With PBE+D3, we obtain for ordered Mg₀.₆Zn₀.₄O (Immm, No. 71) a theoretical minimum direct band gap of 2.774 eV.

Calculations on GeZnSSe (P6̄m2, No. 187) with rev-vdW-DF2 yield an atomic volume of 26.6 Å³ per atom.

With GW (G₀W₀@PBEsol), we obtain for ordered Sc₀.₂₅In₀.₇₅N (Pm3̄m, No. 221) a theoretical bandgap of 0.72 eV.

With GGA-PBE, we obtain for NiAgCo2 (P4mm) a density of 9.347 g cm⁻³, a nearest-neighbor distance averaged over all atoms of 2.489 Å, an a-axis length of 2.640 Å, a cell parameter along the c axis of 7.249 Å and a Co-site bond length averaged over the 12 nearest neighbours of 2.564 Å.

With HSE, we obtain for a sheet of ZnI2 an ionization potential of 6.79 eV.

Calculations on willemite-II Si3N4 (I-43d) (-1.5% biaxial strain in the (001) plane) with PBE0 yield a theoretical bandgap of 6.24 eV. In experiments on unstrained Si3N4 (amorphous), the band gap is 5.0 eV (298 K).

With GLLB-SC, we obtain for SnGeBi4S8 (C2/m) a harmonic average of the effective mass of holes over crystal directions of 0.562 m_e.

With GGA-PBEsol, we obtain for YBiIn₂O₆ (P3̄m1, No. 164) (biaxially strained by +4.5% in the (0001) plane, cell otherwise fixed) a nearest-neighbor distance averaged over all atoms of 2.204 Å, a shortest In nearest-neighbour distance of 2.112 Å and a longest In–neighbour distance in the first coordination sphere of 2.216 Å.

With PBE0, we obtain for cuprite dicopper oxide (+2% biaxial strain parallel to (111)) (remark: doubtful: it includes the strain energy of another functional's geometry) an energy relative to the unstrained structure of 2.692 meV/atom.

Calculations on indium pyrosilicate (In₂Si₂O₇) (C2/m, No. 12) (+1.5% biaxial strain parallel to (100)) with HSE06@PBE yield a theoretical minimum direct band gap of 4.269 eV.

Calculations on ordered Si₁.₅Ge₀.₅C (Cc, No. 9) (-2.4% biaxial strain parallel to (001)) with GGA-PBEsol yield an atomic volume of 12.7 Å³ per atom.

Calculations on PbPTe₃ (P2₁/c, No. 14) with revPBE (remark: doubtful: it includes the strain energy of another functional's geometry) yield a formation energy of -0.07 eV per atom.

With SevenNet-l3i5 (machine-learned potential), we obtain for La₂YTiO₆ (P3m1, No. 156) an atomic volume of 14.4 Å³ per atom.

With r²SCAN, we obtain for GeWO₅ (I4mm, No. 107) an a-axis length of 5.060 Å, a cell parameter along the c axis of 8.811 Å, a density of 4.952 g cm⁻³ and a nearest-neighbor distance averaged over all atoms of 1.805 Å.

With PBE+D3(BJ), we obtain for wurtzite aluminium nitride an atomic volume of 10.4 Å³ per atom. As measured, it has a volume of 10.43 Å³/atom (diffraction).

With SCAN, we obtain for NaTa3O8 (Pmmn) an effective mass of electrons of 1.07 m_e.

With r²SCAN, we obtain for Mg₃Al (Pm3̄m, No. 221) a theoretical bandgap of 0.00 eV.

Calculations on tungsten diphosphide (WP₂) (Cmc2₁, No. 36) (ε_[100] = -1.2%, uniaxial) with DFT-LDA yield a density of states within about 0.2 eV of the Fermi energy of 0.172 states/eV per atom, an energy relative to the unstrained structure of 1.992 meV/atom and a uniaxial stress (tension positive) of -3.590 GPa.

With GGA-PBEsol, we obtain for FeAlO₃ (R32, No. 155) (at 4 GPa) a ΔV/V of -1.828 %.

With PET-OMat-S (machine-learned potential), we obtain for Pt2NCl (P-4m2) (-1.6% biaxial strain in the (001) plane) a lowest zone-centre optic mode frequency (negative when imaginary) of 100.0 cm-1.

Calculations on L10 AuAg (P4/mmm, No. 123) (+1% biaxial strain parallel to (100)) with EAM (force field) (remark: without LO-TO splitting) yield a highest optical phonon frequency at Γ of 152 cm-1.

Calculations on ordered W₀.₂₅Mo₀.₇₅Te₂ (Pmm2, No. 25) (ε_[100] = +1%, uniaxial) with rev-vdW-DF2 yield an atomic volume of 25.5 Å³ per atom.

Calculations on CdHgSSe (R3m, No. 160) with GGA-PBEsol yield an a-axis length of 4.237 Å, a cell parameter along the c axis of 20.72 Å, a density of 6.557 g cm⁻³, a nearest-neighbor distance averaged over all atoms of 2.561 Å, a shortest Hg nearest-neighbour distance of 2.571 Å and a longest Hg–neighbour distance in the first coordination sphere of 2.659 Å.

With Stillinger-Weber (force field), we obtain for CdHgSeTe (I-4m2) an arithmetic mean of the Voigt and Reuss shear moduli of 19.69 GPa, a polycrystalline Young's modulus (Hill) of 51.78 GPa, an elastic constant C11 of 75.51 GPa, an elastic constant C12 of 28.07 GPa, an elastic constant C13 of 36.42 GPa and an elastic constant C33 of 66.81 GPa.

Calculations on strontium gallium tantalate (Sr₂GaTaO₆) (I4/m, No. 87) with mBJ (remark: doubtful) yield a harmonic average of the effective mass of holes over crystal directions of 1.721 m_e.

Calculations on LiScAuSn (F4̄3m, No. 216) with r²SCAN yield a density of 8.254 g cm⁻³, a nearest-neighbor distance averaged over all atoms of 2.885 Å, an a-axis length of 6.663 Å and a Sc-site bond length averaged over the 8 nearest neighbours of 2.885 Å.

With GGA-PBEsol, we obtain for BaAl₄ (I4/mmm, No. 139) (at 2 GPa) an atomic volume of 22.3 Å³ per atom.

With HSE, we obtain for FePb₂TaO₆ (Fm3̄m, No. 225) (remark: not the ground state) a net spin moment of 0.50 μB/atom.

Calculations on lutetium nickel borocarbide (LuNi₂B₂C) (I4/mmm, No. 139) (uniaxial strain ∥ [110]: +1.5%, transverse dimensions constant) with GGA-PBEsol yield a density of states within about 0.2 eV of the Fermi energy of 0.488 states/eV per atom, an energy relative to the unstrained structure of 2.561 meV/atom and a uniaxial stress (tension positive) of 5.346 GPa.

With Stillinger-Weber (force field), we obtain for Hg2STe (P3m1) (+2% uniaxial strain along [0001], other dimensions held) (remark: without LO-TO splitting) a highest optical phonon frequency at Γ of 323 cm-1.

With DFT-LDA, we obtain for a sheet of W2S3Se (+1.5% uniaxial strain along a shortest lattice vector) (remark: doubtful) a conduction band minimum below the vacuum level of 3.85 eV.

With SevenNet-l3i5 (machine-learned potential), we obtain for V₆AlP (Pm3̄, No. 200) a polycrystalline P-wave velocity of 6.452 km/s, a transverse wave speed cT in a polycrystalline solid of 2.892 km/s and a Debye temperature from elastic wave velocities of 413.5 K.